First-principles data

crystal; symmetry; case; functional; result; lab value
C2H5AsO2; P1; at 4 GPa; HSE06+D3(BJ); theoretical direct gap E_g,dir 5.373 eV; -
Y2SSe2; R3m; -; HSE06+D3(BJ); "theoretical direct gap E_g,dir 3.313 eV; harmonic average of the effective mass of holes over crystal directions 0.798 m0"; -
trigonal InSnO3; No. 162; -; DFT (PBEsol); theoretical direct gap E_g,dir 1.114 eV; -
rhombohedral Li2Lu2Pd2SiGe; No. 160; -; r2SCAN meta-GGA; theoretical direct gap E_g,dir 1.045 eV; -
rhombohedral KAg2PCl6; No. 146; (0001) plane strained biaxially by +3%, remaining dimensions unchanged; DFT (PBEsol); theoretical direct gap E_g,dir 2.684 eV; -
2H-YCuO2; No. 194; (10-10) in-plane biaxial strain of -2.4%; optB88-vdW; theoretical direct gap E_g,dir 2.800 eV; -
thortveitite-type magnesium pyroarsenate; -; -; DD-r2SCANH; "theoretical direct gap E_g,dir 7.205 eV; median energy of optical transitions 14.62 eV"; -
Ruddlesden-Popper Ca3Ti2O7; -; external pressure of 10 GPa; HSE06 hybrid DFT; theoretical direct gap E_g,dir 4.158 eV; Ca3Ti2O7 (Cmc21) at ambient pressure: band gap 3.94 eV (single crystal, 300 K, optical absorption)
SrVAsO6; P312; -; r2SCAN meta-GGA; theoretical direct gap E_g,dir 2.075 eV; -
cubic Cs2PdF6; No. 225; in the Fr2PdF6 lattice; DD-PBE0; theoretical direct gap E_g,dir 8.140 eV; -
α-Bi2SeO5; -; [001]–[100] shear strain: +5.4%; HSE06+D3(BJ); "theoretical direct gap E_g,dir 4.162 eV; harmonic average of the effective mass of holes over crystal directions 2.127 m0"; -
BeCu2GeS4; I-4; -1.5% biaxial strain in the (001) plane, other dimensions held; GW (G0W0@r2SCAN); "theoretical direct gap E_g,dir 2.273 eV; median energy of optical transitions 6.468 eV"; -